First-principles data

formula; space group; system; method; result; measured
trimolybdenum silicide; Fm-3m; -; r2SCAN; cell parameter a 6.177 Å; -
VPtNi; Imm2; -; PBE; "cell parameter a 2.688 Å; length of lattice vector b 3.658 Å; lattice parameter c 8.021 Å; ρ_calc 12.83 g/cm^3; average nearest-neighbor distance 2.606 Å; minimum nearest-neighbour distance 2.595 Å"; -
argutite (germanium dioxide); -; point defect Bi(Ge), 1 in every 8 substituted; PBEsol; "cell parameter a 4.536 Å; lattice parameter c 2.973 Å; average of the 6 shortest interatomic distances from the doping site 2.125 Å; change in average atomic volume 7.478 %"; -
Na9CdAg17; P-62m; -; PBEsol; "cell parameter a 8.423 Å; lattice parameter c 8.439 Å"; -
ordered Ge0.3Si0.7; C2; point defect P(Ge) (site 1 of 2), 1 in every 9 substituted; PBE; "cell parameter a 12.35 Å; length of lattice vector b 5.523 Å; lattice parameter c 8.708 Å; average of the 4 shortest interatomic distances from the doping site 2.357 Å; change in average atomic volume -1.340 %"; -
YLuSi2O7; C2; point defect N(O) (site 3 of 4), doped with 14.3% nitrogen; PBE; "cell parameter a 6.887 Å; length of lattice vector b 8.980 Å; lattice parameter c 4.808 Å; average of the 2 shortest interatomic distances from the doping site 1.712 Å; change in average atomic volume 1.696 %"; -
Ta2NbC3; C2/m; -; PBEsol; "cell parameter a 13.71 Å; length of lattice vector b 3.142 Å; lattice parameter c 6.286 Å; ρ_calc 12.37 g/cm^3; average nearest-neighbor distance 2.212 Å; β (conventional cell) 103.3 deg"; -
1T-titanium ditelluride; -; point defect Sb(Te), 1 in every 18 substituted; PBE+D3(BJ); "cell parameter a 3.691 Å; lattice parameter c 6.339 Å; average of the 3 shortest interatomic distances from the doping site 2.785 Å; change in average atomic volume -0.838 %"; -
stannous fluoride; P4_12_12; point defect Ga(Sn), 1 in every 8 substituted; PBE; "cell parameter a 5.220 Å; lattice parameter c 8.402 Å; average of the 4 shortest interatomic distances from the doping site 2.013 Å; change in average atomic volume -1.727 %"; -
ordered Ga0.375Al0.625Sb; Cm; -; r2SCAN; "cell parameter a 15.11 Å; length of lattice vector b 8.721 Å; lattice parameter c 7.550 Å; ρ_calc 4.668 g/cm^3; average nearest-neighbor distance 2.665 Å; β (conventional cell) 109.5 deg"; -
nickel(II) sulfide; P4_2/mmc; -; PBE; "cell parameter a 3.333 Å; lattice parameter c 5.764 Å"; -
cobalt; Fm-3m; -; PBE; "cell parameter a 3.520 Å; ρ_calc 8.976 g/cm^3; average nearest-neighbor distance 2.489 Å; average nearest-neighbor distance around Co (CN = 12) 2.489 Å"; a = 3.545 Å (α, fcc, above 422 C), density = 8.8 g/cm³ (fcc, 298 K)
Li2NbBiO6; R3; point defect Hf(Nb), 1 in every 4 substituted; PBE; "cell parameter a 5.421 Å; lattice parameter c 14.61 Å; average of the 6 shortest interatomic distances from the doping site 2.111 Å; change in average atomic volume 0.698 %"; -
Na5ReO6; C2/m; -; PBE; "cell parameter a 5.746 Å; length of lattice vector b 9.841 Å; lattice parameter c 5.669 Å"; a = 5.688, c = 5.607 Å (on the paper's own axes)
CeCu2SiGe; I4mm; -; PBE; "cell parameter a 4.124 Å; lattice parameter c 10.02 Å; ρ_calc 7.168 g/cm^3; average nearest-neighbor distance 2.552 Å; minimum nearest-neighbour distance 2.392 Å"; -
Na2AgIn3S6; C2/m; -; PBEsol; "cell parameter a 6.548 Å; length of lattice vector b 11.33 Å; lattice parameter c 6.848 Å; ρ_calc 4.754 g/cm^3; average nearest-neighbor distance 2.655 Å; β (conventional cell) 108.2 deg"; -
GaAlP2; P-4m2; Si substituting for Ga, 1 in 8; PBE; "cell parameter a 3.872 Å; lattice parameter c 5.518 Å; average of the 4 shortest interatomic distances from the doping site 2.301 Å; change in average atomic volume -0.932 %"; -
LiTi3S6; P-3m1; point defect Cl(S) (site 2 of 3), 1 in every 18 substituted; PBE+D3(BJ); "cell parameter a 3.368 Å; lattice parameter c 17.27 Å; average of the 3 shortest interatomic distances from the doping site 2.544 Å; change in average atomic volume 0.980 %"; -
AgCuPdSn; Pmn21; -; PBEsol; "cell parameter a 4.526 Å; length of lattice vector b 4.987 Å; lattice parameter c 5.630 Å; ρ_calc 10.36 g/cm^3; average nearest-neighbor distance 2.749 Å; minimum nearest-neighbour distance 2.740 Å"; -
ordered In0.25Ga0.25Al0.5Sb; Pm; -; PBE; "cell parameter a 7.341 Å; length of lattice vector b 4.456 Å; lattice parameter c 7.722 Å"; -
YSc4In2N7; Cm; -; PBEsol; "cell parameter a 14.11 Å; length of lattice vector b 3.253 Å; lattice parameter c 7.902 Å"; -
ordered Sn0.2Si0.8C; I-4m2; -; r2SCAN; "cell parameter a 3.169 Å; lattice parameter c 22.58 Å"; -
ordered MgGe0.5Si0.5N2; Pc; point defect S(N) (site 3 of 4), 1 in every 16 substituted; PBE; "cell parameter a 5.242 Å; length of lattice vector b 5.493 Å; lattice parameter c 8.453 Å; average of the 4 shortest interatomic distances from the doping site 2.323 Å; change in average atomic volume 4.500 %"; -
titanium monosilicide; Cmmm; point defect Sc(Ti), 1 in every 16 substituted; PBEsol; "cell parameter a 3.644 Å; length of lattice vector b 4.124 Å; lattice parameter c 3.798 Å; average of the 12 shortest interatomic distances from the doping site 2.783 Å; change in average atomic volume 1.101 %"; -
δ-tungsten mononitride; -; point defect Mo(W), doped with 12.5% molybdenum; PBEsol; "cell parameter a 2.843 Å; lattice parameter c 2.873 Å; average of the 6 shortest interatomic distances from the doping site 2.198 Å; change in average atomic volume -0.207 %"; -
A15 Mo3Ir; -; point defect Pt(Ir), doped with 12.5% platinum; r2SCAN; "cell parameter a 4.975 Å; average of the 12 shortest interatomic distances from the doping site 2.793 Å; change in average atomic volume 0.088 %"; -
Cs2CuNbSe4; Fddd; -; PBEsol; "cell parameter a 5.720 Å; length of lattice vector b 14.46 Å; lattice parameter c 25.17 Å"; a = 5.804, b = 14.486, c = 25.418 Å (293 K, X-ray diffraction, on the paper's own axes)
Mg2InB6; Cmmm; -; PBEsol; "cell parameter a 3.118 Å; length of lattice vector b 5.393 Å; lattice parameter c 10.66 Å; ρ_calc 4.230 g/cm^3; average nearest-neighbor distance 2.036 Å; average nearest-neighbor distance around In (CN = 12) 2.612 Å"; -
B2 LuIr; Pm-3m; point defect Sc(Lu), doped with 6.25% scandium; r2SCAN; "cell parameter a 3.336 Å; average of the 8 shortest interatomic distances from the doping site 2.853 Å; change in average atomic volume -0.575 %"; -
HfTaPtSe6; -; sheet; LDA; "cell parameter a 3.592 Å; length of lattice vector b 18.19 Å; distance between the outermost atomic planes 3.310 Å"; -
indium nitride; F-43m; -; PBE; "cell parameter a 5.052 Å; ρ_calc 6.637 g/cm^3; average nearest-neighbor distance 2.188 Å; minimum nearest-neighbour distance 2.188 Å"; a = 4.98 Å (cubic, 300 K), density = 6.97 g/cm³ (cubic, X-ray)
In2GaP3; Imm2; point defect Zn(Ga), 1 in every 5 substituted; r2SCAN; "cell parameter a 4.050 Å; length of lattice vector b 12.19 Å; lattice parameter c 5.772 Å; average of the 4 shortest interatomic distances from the doping site 2.381 Å; change in average atomic volume -0.225 %"; -